Calculated properties

crystal	space group	case	functional	remark	result	measured
CsRbTeF6	P3, no. 143	neutral F self-interstitial (F_i), 27-atom simulation cell	DFT-HSE06	-	calculated largest E_g near the Fermi energy 3.884 eV; calculated energy separation between the highest filled and lowest empty states 1.645 eV; total spin magnetic moment of the cell 1 μ_B; maximum spin magnetic moment on a single atom 0.201 μ_B	-
LaLuAl2O6	Imm2, no. 44	neutral antisite Lu on the La sublattice (LuLa), 40-atom simulation cell	DFT-HSE06	-	calculated largest E_g near the Fermi energy 6.042 eV; calculated energy separation between the highest filled and lowest empty states 6.042 eV	-
WAlO4	C2/m, no. 12	substitutional Ag on the W site (AgW), 1 out of 8	AM05	doubtful	calculated largest E_g near the Fermi energy 0.643 eV	-
LiTiIrSi	F-43m, no. 216	substitutional Mg on the Li site (MgLi), 1 out of 16	DFT-r2SCAN	doubtful: the moment doesn't fit the electron count, so bands are partly filled on this k-mesh	calculated largest E_g near the Fermi energy 1.171 eV; calculated energy separation between the highest filled and lowest empty states 0.000 eV	-
B-tantalum pentoxide	-	substitutional Ag on the Ta site (AgTa), 1 out of 8	DSH	doubtful	calculated largest E_g near the Fermi energy 2.537 eV	undoped Ta2O5 (phase not stated): band gap 3.9 eV
Ba3MnSn2O9	P-3m1, no. 164	substitutional Bi on the Sn site (BiSn), 1 out of 4	DFT-HSE06	doubtful: the moment doesn't fit the electron count, so bands are partly filled on this k-mesh	calculated largest E_g near the Fermi energy 0.807 eV; calculated energy separation between the highest filled and lowest empty states 0.000 eV; total spin magnetic moment of the cell 6.5 μ_B; maximum spin magnetic moment on a single atom 3.144 μ_B	-
In3PAs2	Pm, no. 6	-	DFT-HSE06	-	calculated largest E_g near the Fermi energy 0.688 eV; calculated energy separation between the highest filled and lowest empty states 0.688 eV	In3PAs2 (alloy, F-43m): band gap 0.7 eV (0 K, transmission edge and photoluminescence)
Ruddlesden-Popper Ba2ZrO4	I4/mmm	Ce substituting for Ba, 1 in 10	DFT-HSE06	doubtful: the moment doesn't fit the electron count, so bands are partly filled on this k-mesh	calculated largest E_g near the Fermi energy 2.473 eV; calculated energy separation between the highest filled and lowest empty states 0.000 eV; total spin magnetic moment of the cell 1.25 μ_B; maximum spin magnetic moment on a single atom 0.985 μ_B	-